Simulation summary

Task: estimate the r2SCAN meta-GGA result for Y2BiTe (R-3m, no. 166).
Answer: formation energy per atom -1.37 eV per atom

Q: What does CHGNet 0.3.0 (machine-learned potential) give for SnGe4 (R3m) (at 3 GPa) (remark: doubtful: it relaxed to a cell whose proportions differ from the given one's by over 8%)?
A: The V/N is 24.6 Å3/atom.

Task: estimate the DFT (PBEsol) result for Ti3InN (Cmmm, no. 65).
Answer: room-temperature resistivity 71.8 μΩ-cm

Task: estimate the DD-RSH-CAM result for Pb2CdI6 (P-31m, no. 162) (-1.5% biaxial strain in the (0001) plane).
Answer: theoretical E_gap 3.64 eV

Task: estimate the RS-DDH result for cubic STO (Pm-3m, no. 221) (+1.12% shear strain between [110] and [001]).
Answer: theoretical E_gap 3.44 eV
Experimentally, unstrained SrTiO3 (Pm-3m) has a band gap of 3.2 eV (powder, photoelectrochemical photocurrent spectrum).

Task: estimate the r2SCAN meta-GGA result for tetragonal SRO (I4/mcm, no. 140).
Answer: lowest optical-branch frequency at the BZ center (negative for an imaginary mode) -86.86 cm⁻¹

Task: estimate the r2SCAN meta-GGA result for Ag2SnSTe2 (Cmc21, no. 36).
Answer: ρ 5.700 g/cc, average nearest-neighbor distance 2.601 angstrom, a 13.44 angstrom, cell length b 7.567 angstrom, lattice constant c 7.124 angstrom and average distance d_avg from Te to the 4 nearest atoms 2.783 angstrom

Task: estimate the HISS result for VSn3 (I4/mmm, no. 139).
Answer: average DOS within approximately ±0.2 eV of the Fermi level 0.400 states/eV per atom and near-E_F spin polarization 2.93 %

Q: What does r2SCAN meta-GGA give for Nb3WB4 (Cm, no. 8)?
A: The lowest optical-branch frequency at the BZ center (negative for an imaginary mode) is 179.9 cm⁻¹.

Q: What does optB86b-vdW give for Ga4N3As (P3m1, no. 156)?
A: The average DOS within approximately ±0.2 eV of the Fermi level is 0.142 states/eV per atom.

Task: estimate the r2SCAN+D3(BJ)-ATM result for SrPtSO6 (P312).
Answer: low-frequency dielectric constant 9.4

Q: What does r2SCAN meta-GGA give for In3Ga3Sb2As4 (Cm)?
A: The V/N is 27.5 Å3/atom.

Task: estimate the MS-B86bl result for In4BPSb4 (R3m, no. 160) (remark: doubtful: it includes the strain energy of another functional's geometry).
Answer: formation energy per atom 0.29 eV per atom

Q: What does r2SCAN meta-GGA give for CoV (Pm-3m)?
A: The formation energy per atom is -0.17 eV per atom.

Task: estimate the PET-MAD-S 1.6 (machine-learned potential) result for LiMgZrAu (F-43m, no. 216).
Answer: longitudinal sound velocity v_l (polycrystalline) 4.352 km s⁻¹, v_t (polycrystal) 2.297 km s⁻¹ and elastic Debye temperature θ_D 291.4 K

Task: estimate the DFT (PBEsol) result for GaAl4Sb5 (Imm2) (remark: without LO-TO splitting).
Answer: top zone-centre optical mode 317 cm⁻¹

Q: What does rev-vdW-DF2 give for Sc3PdNi2 (P4/mmm)?
A: The formation energy per atom is -0.66 eV per atom.

Task: estimate the r2SCAN meta-GGA result for Be3Cd2Zn2S7 (R3m).
Answer: effective mass of electrons 0.32 m0

Q: What does r2SCAN meta-GGA give for BaSrMg4In2Ga2 (Amm2, no. 38)?
A: The V/N is 26.9 Å3/atom.

Task: estimate the r2SCAN meta-GGA result for BaSrZrPdO6 (F-43m, no. 216).
Answer: ρ 6.433 g/cc, average nearest-neighbor distance 2.176 angstrom, a 8.120 angstrom, average distance d_avg from Ba to the 12 nearest atoms 2.871 angstrom and average distance d_avg from Sr to the 12 nearest atoms 2.871 angstrom

Q: What does PET-OMat-S (machine-learned potential) give for ThTlInF6 (P-6, no. 174) (+3% biaxial strain in the (0001) plane)?
A: The E_strained − E_unstrained is 7.921 meV atom⁻¹ and the average in-plane stress (tensile positive) is 2.223 GPa.

Q: What does r2SCAN+D4 give for Cd2SSe (I41/amd, no. 141) (at 2 GPa)?
A: The theoretical E_gap is 0.24 eV.

Task: estimate the AM05 result for Pb4Sn2S2TeSe3 (C2).
Answer: V/N 27.8 Å3/atom

Task: estimate the HSE06 hybrid DFT result for LiRh2In (Fm-3m, no. 225) (remark: without LO-TO splitting).
Answer: top zone-centre optical mode 382 cm⁻¹

Q: What does r2SCAN meta-GGA give for Li4SnSiS6 (Cm, no. 8)?
A: The V/N is 21.0 Å3/atom.

Q: What does PET-OMat-S (machine-learned potential) give for LaNiBi (F-43m, no. 216)?
A: The lowest optical-branch frequency at the BZ center (negative for an imaginary mode) is 114.8 cm⁻¹.

Task: estimate the HSE06 hybrid DFT result for Cs2MnF2Cl4 (I4/mmm, no. 139).
Answer: V/N 29.2 Å3/atom

Task: estimate the DFT (PBEsol) result for ScGaAl2N4 (P3m1, no. 156).
Answer: C13 113.0 GPa, C33 300.4 GPa, C44 59.53 GPa, ν_VRH 0.308, longitudinal sound velocity v_l (polycrystalline) 8.414 km s⁻¹ and v_t (polycrystal) 4.436 km s⁻¹

Q: What does DFT (PBEsol) give for SrAlGaS2Se2 (Ama2)?
A: The average high-frequency dielectric constant is 5.664 and the polarization-averaged long-wavelength refractive index is 2.380.

Task: estimate the DFT-LDA result for ZnS (zinc sulphide) (P63mc, no. 186).
Answer: theoretical E_gap 1.84 eV
Measurements on ZnS (sphalerite, F-43m) find a band gap of 3.7 eV (0 K).

Q: What does r2SCAN meta-GGA give for LaSbS2F2 (Pmn21) (+0.75% biaxial strain in the (001) plane)?
A: The E_strained − E_unstrained is 0.747 meV atom⁻¹ and the average in-plane stress (tensile positive) is 0.791 GPa.

Q: What does PET-MAD-S 1.6 (machine-learned potential) give for delafossite copper indium oxide (+1.2% shear strain between [11-20] and [1-100]) (remark: without LO-TO splitting)?
A: The top zone-centre optical mode is 660 cm⁻¹.
As measured, unstrained CuInO2 (3-layer polytype, R-3m) has a highest zone-centre phonon of 678 cm⁻¹ (powder, Raman).